Calculated properties

Compound & Space group & Case & Method & Volume [Å³ per atom] & experimental value \\
\hline
rhombohedral Ni3PtO6 & R3, No. 146 & ε_biax = +3% in the (0001) plane & MACE-MPA-0 (machine-learned potential) & 11 & - \\
chalcostibite CuSbS2 & Pnma & - & DFT (r2SCAN) & 21 & volume 20.69 Å³/atom (diffraction) \\